Al5B4HfMg2 [P-6m2, #187] was studied in PBEsol, where its volume equals 13.9 Å³ per atom. Within r2SCAN, LiAcTi2O6 [R3] is found to have a volume of 11.9 Å³ per atom. NaNb2O6Rb [P4mm, #99] was studied in r2SCAN, where its volume equals 14.3 Å³ per atom. Within optB86b-vdW, rubidium germanium tribromide [R3m, #160] is found to have a volume of 33.3 Å³ per atom. Measurements on RbGeBr3 (Pna21) find a volume of 34.80 Å³/atom (diffraction). Within optB86b-vdW, silicon diiodide [Pnma, #62] is found to have a volume of 37.0 Å³ per atom. Zr2Pt2GaBi [P-4m2] was studied in r2SCAN, where its volume equals 21.3 Å³ per atom. Within r2SCAN+rVV10, CLuRu [P42/mmc, #131] is found to have a volume of 15.3 Å³ per atom. Au3Hg2PdTl [R-3m, #166] was studied in PBE, where its volume equals 21.5 Å³ per atom. InWO3 [Pm-3m] was studied in PBEsol, where its volume equals 12.4 Å³ per atom. Pb2PoSe [R-3m, #166] was studied in r2SCAN+rVV10, where its volume equals 32.4 Å³ per atom. Within r2SCAN+rVV10, Ag2Cl4Zn [Pmn21, #31] is found to have a volume of 23.9 Å³ per atom. CuScTe2 [P3m1, #156] was studied in r2SCAN+rVV10, where its volume equals 25.6 Å³ per atom. Within r2SCAN+rVV10, CCl2Hf2In3 [P-3m1, #164] is found to have a volume of 21.5 Å³ per atom. GaGePSi [R3m, #160] was studied in HSE06, where its volume equals 20.9 Å³ per atom. Te2Tl [P4/mmm, #123] was studied in r2SCAN+rVV10, where its volume equals 36.5 Å³ per atom. Within r2SCAN, MgRh2P [Fm-3m] is found to have a volume of 13.4 Å³ per atom. Within r2SCAN, MoNiSi [Pnma, #62] is found to have a volume of 12.6 Å³ per atom. SSc2Se2 [Immm, #71] was studied in r2SCAN+rVV10, where its volume equals 22.8 Å³ per atom. chalcopyrite cadmium germanium diarsenide [I-42d, #122] was studied in r2SCAN, where its volume equals 25.3 Å³ per atom. KNaRh2O4 [P2/m] was studied in r2SCAN, where its volume equals 11.8 Å³ per atom. TeCl2 [C2] was studied in r2SCAN+D4, where its volume equals 31.3 Å³ per atom. Cd5Tm2Zn2 [C2/m, #12] was studied in r2SCAN, where its volume equals 20.6 Å³ per atom. Within r2SCAN+rVV10, Ra2LaI2Br5 [P21/m] is found to have a volume of 36.4 Å³ per atom. CdS4SiSr [Ama2, #40] was studied in r2SCAN+rVV10, where its volume equals 23.7 Å³ per atom.